Calculations on Hf2Mo2C3 (R3m) (+1% biaxial strain in the (11-20) plane) with PBE yield an atomic volume of 13 Å³/atom.

With MACE-MPA-0 (machine-learned potential), we obtain for CrCoCuPb (F-43m) a B0 of 107 GPa.

With rev-vdW-DF2, we obtain for Fe1 Nb1 Te4 (#6) (-3% (001) biaxial strain) a maximum distance from Fe to its first-shell neighbors of 2.961 Å and a strain perpendicular to the (001) plane of 3.082 %.

With PBEsol, we obtain for ordered Mg0.5Zn0.5O (#123) (+0.75% (001) biaxial strain) an atomic volume of 10 Å³/atom.

Calculations on Al1 C2 Cd1 Zr4 (#187) ((0001) plane strained biaxially by +1.5%, remaining dimensions unchanged) with PET-OMAD-S (machine-learned potential) yield a strain energy of 6.458 meV atom⁻¹ and an average of the two in-plane principal stresses (tension taken as positive) of 3.868 GPa.

With PET-MAD-S 1.6 (machine-learned potential), we obtain for Al1 O6 Sr2 V1 (#123) an atomic volume of 11 Å³/atom.

With PBEsol, we obtain for H1 P1 Pb2 (#156) an enthalpy of formation of 0.2 eV atom⁻¹.

With PBE, we obtain for a sheet of Ti2VS4Se2 a DOS within ~0.2 eV of EF of 0.489 states/eV per atom, a spin polarization around the Fermi energy of 66.34 % and a maximum atom-resolved spin moment of 1.012 μB.

Calculations on Li1 Pt2 Sn1 (#194) (-0.75% (0001) biaxial strain) with LDA yield a calculated band gap Eg of 0.0 eV.

Calculations on As1 Ga5 In1 Sb5 (#25) with PBEsol yield a calculated band gap Eg of 0.0 eV.

Calculations on C1 N3 Nb4 (#65) (under +1.5% shear between [001] and [100]) with r²SCAN yield a DOS within ~0.2 eV of EF of 0.373 states/eV per atom, a strain energy of 1.663 meV atom⁻¹ and a shearing stress of 3.332 GPa.

With SevenNet-0 (machine-learned potential), we obtain for ordered Si0.625Ge0.375 (#215) an atomic volume of 22 Å³/atom.

Calculations on Al3 Si1 Ti1 Zr3 (#6) with PET-OMat-S (machine-learned potential) (remark: without LO-TO splitting) yield a highest phonon wavenumber at q = 0 (without LO–TO splitting) of 331 cm^-1.

With PBE, we obtain for Cr1 N2 Na1 (#122) ((001) plane strained biaxially by +1.6%, remaining dimensions unchanged) a net magnetic moment μ of 0.2 μB per atom.

Calculations on As3 Ga3 In1 Sb1 (#8) (uniaxially strained by +1.5% along [001]) with LDA yield an atomic volume of 25 Å³/atom.

With PBE, we obtain for a sheet of BiInSe2Te (-1% biaxial strain in its plane) (remark: doubtful) an ionization energy of 5.4 eV.

With SevenNet-0 (machine-learned potential), we obtain for Co3 Ir1 (#25) an atomic volume of 12 Å³/atom.

With PET-OMat-S (machine-learned potential), we obtain for AlBNP (P3m1) (+1% biaxial strain in the (0001) plane) (remark: without LO-TO splitting) a highest phonon wavenumber at q = 0 (without LO–TO splitting) of 835 cm^-1.

With LDA, we obtain for Au1 Li1 Pd2 (#225) an atomic volume of 14 Å³/atom.

Calculations on Al1 In1 N1 Sb1 (#160) with PBEsol (remark: doubtful) yield an average band velocity magnitude at EF of 4.152 10⁵ m/s.

With PBE, we obtain for RuIn3 (P42/mnm) (+3% uniaxial strain along [110], other dimensions held) a strain energy of 9.322 meV atom⁻¹ and a stress along the uniaxial loading direction (positive for tension) of 4.224 GPa.

With PET-OMat-S (machine-learned potential), we obtain for Al3 Co1 Ir1 Pt1 (#99) (uniaxially strained by -1.6% along [100]) an atomic volume of 13 Å³/atom.

Calculations on PZT 50/50 (#25) with LDA (remark: doubtful) yield a hole effective mass (harmonic mean over directions) of 0.534 m₀.

Calculations on Ag2 Ba1 Sb4 Zr1 (#99) with PET-OMAD-S (machine-learned potential) yield a lowest ω_opt(Γ) (< 0 if imaginary) of 45.64 cm^-1.

Calculations on O6 Ti1 V3 (#146) with PBEsol yield a Fermi-level density of states of 0.578 states/eV per atom, a spin polarization around the Fermi energy of 38.21 % and a maximum atom-resolved spin moment of 1.209 μB.

With r²SCAN, we obtain for Ba1 Mn10 O17 Sr2 (#166) a net magnetic moment μ of 1.4 μB per atom.

Calculations on ScAg2Cd (Fm-3m) with PBE yield a DOS within ~0.2 eV of EF of 0.680 states/eV per atom, an average band velocity magnitude at EF of 4.953 10⁵ m/s, a free-carrier plasma energy averaged over all directions of 4.978 eV and an orientationally averaged ρλ figure of merit of 10.93 10⁻¹⁶ Ω m².

With MACE-MPA-0 (machine-learned potential), we obtain for Mo1 Te4 V1 (#187) (remark: doubtful: it includes the strain energy of another functional's geometry) an enthalpy of formation of -0.3 eV atom⁻¹.

With r²SCAN, we obtain for Sr2TiNbS6 (P4/mmm) (remark: doubtful: it includes the strain energy of another functional's geometry) an enthalpy of formation of -1.7 eV atom⁻¹.

Calculations on alpha-NaOH (Cmcm) (started as Cmcm) with PBE yield an atomic volume of 11 Å³/atom. Experimentally, NaOH (P21/m) has a volume of 10.98 Å³/atom (diffraction).

Calculations on tetragonal BTO with PW91 yield an enthalpy of formation of -3.3 eV atom⁻¹. Measurements on BaTiO3 (P4mm) find a formation enthalpy of -1659.8 kJ/mol, or -3.4405 eV/atom (298 K).

With PBE, we obtain for iron trigallide (#136) (-1% (001) biaxial strain) a hole effective mass (harmonic mean over directions) of 2.088 m₀, a strain energy of 1.970 meV atom⁻¹ and an average of the two in-plane principal stresses (tension taken as positive) of -1.931 GPa.